DFT results

compound & symmetry & system & functional & result & measured \\
\hline
CoF$_4$Fr & P$\bar{1}$, triclinic & - & HSE06 & computed minimum direct energy gap 4.09 eV; bandgap calculated with spin–orbit coupling (SOC) 4.06 eV & - \\
EuO$_{16}$Pd$_2$S$_4$ & C2/m, monoclinic & Mössbauer signal from 151Eu nuclei & r²SCAN & europium isomer shift referenced to EuF$_3$ -2.5 mm/s & - \\
AlB2-type chromium diboride & P6/mmm, hexagonal & - & r²SCAN & volume 7.8 A^3/atom & volume 7.82 Å³/atom (diffraction) \\
Cu$_3$GaNi & Cmcm, orthorhombic & - & r²SCAN & closest Cu–Cu contact distance 2.44 angstrom; shortest Ni–Cu bond length 2.44 angstrom; shortest Ni–Ga bond length 2.46 angstrom & - \\
Nb5Mo4Mn & P4/mmm & - & r²SCAN & (ρλ)_max (worst transport axis) 25.9 ×10⁻¹⁶ Ω m² & - \\
La3Ga2 & P4/mbm & - & r²SCAN & lightness in the CIE L*a*b* color space 79; a* 0.00; b* 1; chroma (C*$_{ab}$) 1 & - \\
Ba$_2$Si$_3$O$_8$ (dibarium trisilicate) & P2$_1$, monoclinic & - & r²SCAN & shear elastic modulus 34.7 GPa; elastic modulus 87.9 GPa; Poisson's ratio 0.27; mass per unit volume 3.96 g/cm3; bulk modulus B 62.3 GPa; universal anisotropy index (5G_V/G$_R$ + K$_V$/K$_R$ − 6) 0.21 & Ba2Si3O8 (phase not stated): density 3.93 g/cm³ (given as specific gravity) \\
Ba$_3$Ge$_2$Zn$_2$ & C2/m, monoclinic & - & r²SCAN & λ$_{dip}$ (reflectance) 440 nm; dip reflectivity R$_{dip}$ 39 % & - \\